TiMo2TaSi4 (Pmm2)
functional: HSE06
remark: doubtful: it includes the strain energy of another functional's geometry
formation energy from the elements: -0.3 eV per atom

lonsdaleite-type tin, -1.5% (0001) biaxial strain
functional: r2SCAN
minimum optical phonon frequency ω_min at the Γ point (imaginary modes negative): 29.01 cm-1

Al2SrSb2 (#166)
functional: r2SCAN
atomic volume: 30 Å³/atom

calcium fluoride (#225)
functional: PET-MAD-S 1.6 (machine-learned potential)
average lattice thermal conductivity at 300 K: 8.657 W/mK
isotopically pure lattice thermal conductivity κ_pure at 300 K, averaged over x, y and z: 8.696 W/mK
experimental value: thermal conductivity = 10 W/(m K) (300 K)

In2K3Br5 (#139)
functional: HSE06
minimum optical phonon frequency ω_min at the Γ point (imaginary modes negative): 16.17 cm-1

W3Cr (Cmmm)
functional: r²SCAN+rVV10
calculated electronic band gap: 0.0 eV

Hf6CNO (#149), uniaxial [1-100] strain of -4.5%
functional: vdW-DF-cx
DOS near E_F (about ±0.2 eV): 0.694 states/eV per atom

rhombohedral LaAlO3 (R-3c)
functional: r²SCAN+D3(BJ)-ATM
calculated min. direct gap: 4.430 eV
experimental value: band gap = 5.6 eV (single crystal, optical measurement)

Bi2Te3-type In2Te3 (R-3m), +4.5% uniaxial strain along [11-20]
functional: rVV10
atomic volume: 33 Å³/atom
experimental value: unstrained In2Te3 (F-43m): volume = 35.18 Å³/atom (diffraction)

Sn6O (#162)
functional: r2SCAN
atomic volume: 24 Å³/atom

Al5Ni (#12)
functional: PBEsol
incompressibility: 107 GPa

Ca2RbCl5 (#71), [010], [100] shear strain component = +3.6%
functional: HSE06
nearest-neighbor distance averaged over all atoms: 2.858 Å
shortest bond length from Ca to its first coordination sphere: 2.711 Å
maximum first-shell bond length around calcium: 2.882 Å

GaTi4Si (#97)
functional: MACE-MPA-0 (machine-learned potential)
incompressibility: 143 GPa

Cr3Si-type PtNb3
functional: SevenNet-0 (machine-learned potential)
atomic volume: 18 Å³/atom
experimental value: volume = 16.96 Å³/atom (diffraction)

Ir10VTa (#12)
functional: HSE06
calculated electronic band gap: 0.0 eV

AlLa3O (#221)
functional: PBEsol
atomic volume: 25 Å³/atom

MoPt3 (Pmmn), +1.6% biaxial strain in the (100) plane
functional: r2SCAN
atomic volume: 15 Å³/atom

AlAuMg4 (#97)
functional: HSE06
calculated electronic band gap: 0.0 eV

2H-WSe2 (P63/mmc), at 1.5 GPa
functional: rev-vdW-DF2
atomic volume: 20 Å³/atom
experimental value: WSe2 (P63/mmc) at ambient pressure: volume = 20.26 Å³/atom (diffraction)

AlBNP (Pmm2)
functional: CHGNet 0.3.0 (machine-learned potential)
remark: doubtful: it relaxed to a cell whose proportions differ from the given one's by over 8%; without LO-TO splitting
ω_max(Γ): 566 cm-1

Lu2ZrRh (P4/mmm)
functional: PBEsol
DOS near E_F (about ±0.2 eV): 1.043 states/eV per atom
avg. Fermi velocity v_F: 2.901 10⁵ m/s
polycrystalline shear modulus in the Voigt-Reuss-Hill approximation: 36.38 GPa
modulus of elasticity (Hill average): 96.01 GPa
c11: 132.0 GPa
c12: 84.17 GPa

Al3Ga2PSb4 (#160)
functional: r2SCAN
lattice parameter a: 4.257 Å
unit cell dimension c: 52.18 Å
ρ_calc: 4.491 g/cm3
nearest-neighbor distance averaged over all atoms: 2.570 Å

TaPt (Cmcm), +1.5% biaxial strain in the (010) plane
functional: EAM (force field)
atomic volume: 17 Å³/atom

ZrPS (P4/nmm)
functional: PBEsol
atomic volume: 16 Å³/atom